Calculated properties

According to vdW-DF-cx, CsCl-type MgAu has a volume per atom of 17.4 Å³/atom. Experimentally, MgAu (Pm-3m) has a volume of 17.48 Å³/atom (diffraction).
At the PET-OMat-S (machine-learned potential) level, epsilon-TiH2 (space group I4/mmm, tetragonal) shows a total energy relative to the CaF₂-type structure of -0.65 meV atom⁻¹.